Calculated properties

| Formula | Space group | Case | Method | Remark | Result | observed |
|---|---|---|---|---|---|---|
| YNiCoO4 | Pnma, orthorhombic | - | r2SCAN+U | - | largest atomic magnetic moment 2.75 μB; spontaneous magnetization 0.00 T; min(E_non-FM) − EFM -48.7 meV per magnetic atom | - |
| Cu2CoSe3 | Cc | - | HSE06+D3 | - | enthalpy of formation -0.19 eV per atom | - |
| CuNiO2 | I41/amd, tetragonal | transition: Néel | HSE06 fit to orders, Monte Carlo | - | Néel temperature from HSE06 energy mapping 246 K | - |
| Ni2Pd3Cu | P-3m1, trigonal | double counting: following, bands: pbesol, kelvin: 600 | PBEsol+DMFT at 600 K | - | magnetic-ion PDOS normalized to the total DOS at the poorer DMFT gap edge (0 when the gap is absent or determined by a wide band) 0.00 % | - |
| Sr2Mn2AsP2H | Cmcm, orthorhombic | - | DFT (r2SCAN) | - | magnitude of the spin-spiral wave vector q 201 ° per nm; modulation period of the spiral spin structure 18 Å; departure from collinearity between the closest mutually rotated neighbouring moments in the spiral 47 deg | - |
| NiCuAuSe | Cmmm | - | r2SCAN+rVV10 | - | D_calc 10.40 g/cm3; energy relative to competing phases 210 meV atom⁻¹; energy of cohesion 3.89 eV per atom; electronic DOS g(EF) 0.19 per eV per atom | - |
| Sr2SeI2 | R-3m | - | hybrid DFT (HSE06) | - | calculated energy gap 3.82 eV | - |
| NiSnSb2S6 | P-31m, trigonal | - | r2SCAN+rVV10 | - | enthalpy of formation -0.28 eV per atom | - |
| V3BC2 | Cmcm, orthorhombic | - | DFT (r2SCAN) | - | enthalpy of formation -0.67 eV per atom | - |
| GeTaO4 | C2/m, monoclinic | - | DFT (r2SCAN) | - | net magnetic moment μ 0.00 μB per atom | - |
| Ta2ReOs3Al2 | Pn-3m, cubic | - | DFT (r2SCAN) | - | net magnetic moment μ 0.00 μB per atom | - |
| TaIr2 | Immm, orthorhombic | NSP calculation | DFT (r2SCAN) | - | D_calc 20.44 g/cm3; energy of cohesion 7.89 eV per atom; electronic DOS g(EF) 0.807 per eV per atom | - |
| CoTi2Te5 | P-3m1, trigonal | - | r2SCAN+rVV10 | - | D_calc 6.43 g/cm3; energy relative to competing phases 19 meV atom⁻¹; energy of cohesion 4.06 eV per atom; electronic DOS g(EF) 0.47 per eV per atom | - |
| Zn2ZrO4 | R-3m, rhombohedral | - | DFT (r2SCAN) | - | net magnetic moment μ 0.00 μB per atom | - |
| Fe6NiRh4Ga | Pmmm | double counting: fixed, bands: pbesol, kelvin: 600 | PBEsol+DMFT at 600 K with a fixed double counting | - | magnetic-ion PDOS normalized to the total DOS at the poorer DMFT gap edge (0 when the gap is absent or determined by a wide band) 0.00 %; DMFT average long-lived local moment per Fe atom 2.56 μB | - |
| Pt4Si | P4/nmm | - | DFT (r2SCAN) | - | net magnetic moment μ 0.00 μB per atom | - |
| Co3Al | P4/mmm, tetragonal | - | DFT (r2SCAN) | - | shear modulus μ 110 GPa; elastic modulus (E) 275 GPa | - |
| MgCoCuZn2As3 | R-3m | - | r2SCAN+rVV10 | - | largest atomic magnetic moment 1.59 μB; spontaneous magnetization 0.00 T; magnitude of the spin polarization at the Fermi level 0.00 %; min(E_non-FM) − EFM -102 meV per magnetic atom | - |
| SrCa2Fe2O5Cl2 | I4/mmm, tetragonal | - | DFT (r2SCAN) | - | net magnetic moment μ 0.00 μB per atom | - |
| Rb2KI2 | P4/nmm, tetragonal | (113) slab | r2SCAN+rVV10 | - | surface energy per unit area 0.17 J/m^2 | - |
| aluminum trifluoride (AlF3) | P6322, hexagonal | - | DFT (r2SCAN) | - | enthalpy of formation -3.82 eV per atom | AlF3 (hexagonal, R-3c): formation enthalpy -1504.1 kJ/mol (298 K) |
| NaAsN2 | I-42d, tetragonal | (112) slab | DFT (r2SCAN) | may be polar | surface energy per unit area 1.88 J/m^2 | - |
| Zr3Cu5 | P4/mmm, tetragonal | - | DFT (r2SCAN) | - | D_calc 7.78 g/cm3; energy relative to competing phases 61 meV atom⁻¹; energy of cohesion 4.69 eV per atom; electronic DOS g(EF) 0.40 per eV per atom | - |
| TiV2N3 | Immm, orthorhombic | - | DFT (r2SCAN) | - | compression modulus 270 GPa | - |
| TiV3S4 | P-3m1, trigonal | - | DFT (r2SCAN) | - | enthalpy of formation -1.36 eV per atom | - |
| Ba3Mn2As2Te2 | I4/mmm, tetragonal | - | r2SCAN+rVV10 | - | net magnetic moment μ 0.00 μB per atom | - |
| Pt2GaB2 | C2/m, monoclinic | - | DFT (r2SCAN) | - | D_calc 13.19 g/cm3; energy relative to competing phases 91 meV atom⁻¹; energy of cohesion 5.60 eV per atom; electronic DOS g(EF) 0.24 per eV per atom | - |
| cubic Ba2BiSbO6 | - | - | DFT (r2SCAN) | - | cell volume per atom 15.8 Å3/atom | volume 15.79 Å³/atom (diffraction) |
| Er2Re4Mn3B6 | R-3m | - | DFT (r2SCAN) | - | D_calc 11.77 g/cm3; energy relative to competing phases 31 meV atom⁻¹; electronic DOS g(EF) 0.43 per eV per atom | - |
| Hf3Co4Pd2In3 | I4/mmm, tetragonal | - | DFT (r2SCAN) | - | calculated energy gap 0.00 eV | - |
| CsAgCuF5 | C2/c, monoclinic | - | r2SCAN+U+rVV10 | - | compression modulus 45 GPa | - |
| calcium thioaluminate (CaAl2S4) | P2/c, monoclinic | - | DFT (r2SCAN) | - | net magnetic moment μ 0.00 μB per atom | - |